Computed values

Within LDA, a two-dimensional (2D) nanosheet of Bi2Te3 (bismuth(III) telluride) in R-3m, No. 166 (2 layers) is found to have a theoretical band gap Eg of 0.55 eV. As measured, Bi2Te3 (R-3m) has a band gap of 0.1 eV (film, 2 layers, Scanning tunnelling spectroscopy).

Ge2 Si4 W3 in Fmm2, No. 42 was studied in PBEsol, where its theoretical band gap Eg equals 0.00 eV.

Within PBE+D3(BJ), the rubidium sodium telluride RbNaTe in F-43m, No. 216 is found to have a theoretical band gap Eg of 1.98 eV.

Within PBEsol0, PbTiO3 (lead titanium oxide) in R3m, No. 160 (remark: doubtful: the step to a band edge, which was taken from another method's bands, may not hold here) is found to have a theoretical band gap Eg of 4.60 eV.

Within HSE06@PBE, the (11-20) surface of LaYO3 in P3m1 (5.7 Å film) is found to have a theoretical band gap Eg of 3.88 eV.

Within HSE06@PBE, the (001) surface of rocksalt potassium fluoride (13.6 Å film) is found to have a theoretical band gap Eg of 7.11 eV. When bulk KF (Fm-3m) is measured, the band gap is 10.9 eV.

Cd1 S1 Se2 Zn2 in P3m1, No. 156 was studied in HSE06, where its theoretical band gap Eg equals 2.35 eV.

Within PW91, the (010) surface of ordered Ba3Si0.5Ge0.5I2 in Fdd2, No. 43 (7.1 Å film) is found to have a theoretical band gap Eg of 0.80 eV.

A sheet of MoO3-II in P21/m (1 layer) was studied in HSEsol, where its theoretical band gap Eg equals 3.13 eV. Experimentally, bulk MoO3 (Pnma) has a band gap of 2.9 eV.

zincblende gallium(III) nitride in F-43m, No. 216 was studied in HSEsol, where its theoretical band gap Eg equals 2.70 eV. When GaN (F-43m) is measured, the band gap is 3.23 eV (zincblende, direct, modulated photoreflectance).

Within r2SCAN+rVV10, a sheet of Sb2S3 in C2/m (1 layer) is found to have a theoretical band gap Eg of 1.57 eV. Measurements on bulk Sb2S3 (orthorhombic, Pnma) find a band gap of 1.7 eV (300 K).

Within PBE+D3, Cs2SnGeCl6 in P4/mmm is found to have a theoretical band gap Eg of 0.66 eV.

A two-dimensional (2D) nanosheet of ordered GaTe0.5Se0.25S0.25 in Cm, No. 8 (3 layers) was studied in HSE06@PBE, where its theoretical band gap Eg equals 1.46 eV.

ordered Cs0.5K1.5SeS2 in Cm, No. 8 was studied in HSE06, where its theoretical band gap Eg equals 2.08 eV.

Within HSE06, GeO2 (germanium oxide) in P63/mmc, No. 194 is found to have a theoretical band gap Eg of 4.54 eV. When GeO2 (rutile, P42/mnm) is measured, the band gap is 4.68 eV.

the yttrium indium fluoride YInF6 in C2, No. 5 was studied in r²SCAN, where its theoretical band gap Eg equals 5.36 eV.